DFT results

Q: What does DFT-LDA give for tetragonal SrPbHf₂O₆ [P4/mmm, No. 123] (remark: doubtful)?
A: The me* is 0.46 m0.

In the lab, InP (P63mc) shows a band gap of 1.42 eV (nanostructure, 300 K, photoluminescence).
Task: estimate the GW (G0W0 from PBEsol) result for wurtzite InP [P63mc].
Answer: calculated Eg^dir 1.208 eV

Q: What does DFT (PBEsol) give for trigonal Mg₂Zn₂SSe₃ [P3m1, No. 156] (+1% (0001) biaxial strain)?
A: The total energy per atom referenced to zero strain is 1.375 meV per atom and the average of the two in-plane principal stresses (tension taken as positive) is 1.015 GPa.

Q: What does DFT (PBEsol) give for monoclinic Mn₂Cu₃ [C2/m, No. 12]?
A: The net magnetic moment μ is 1.29 Bohr magnetons per atom.

Measurements on Nb3Pt (Pm-3n) find a volume of 17.16 Å³/atom (diffraction).
Q: What does DFT (PBE) give for A15 Nb₃Pt?
A: The atomic volume is 17.4 Å³/atom.

Experiment gives unstrained WS2 (tungstenite, P63/mmc) a density of 7.7325 g/cm³ (X-ray).
Q: What does DFT (PBEsol) give for WS2 [P21/c] (-1% uniaxial strain along [001])?
A: The unit cell dimension a is 6.079 Å, the cell length b is 5.978 Å, the cell length c is 6.121 Å, the calculated density is 8.249 g cm⁻³, the mean NN distance is 2.350 Å and the shortest S–X distance (X in the first shell) is 2.323 Å.

Q: What does vdW-DF-C09 give for Ba2ZrHfO6 [P4/mmm]?
A: The atomic volume is 14.6 Å³/atom.

Q: What does PBE+D3(BJ) give for monoclinic antimony sulfide (Sb₂S₃) [C2/m, No. 12] (-1.5% (001) biaxial strain)?
A: The distance from Sb to its farthest first-shell neighbor is 2.848 Å and the lattice strain perpendicular to the (001) planes is 1.889 %.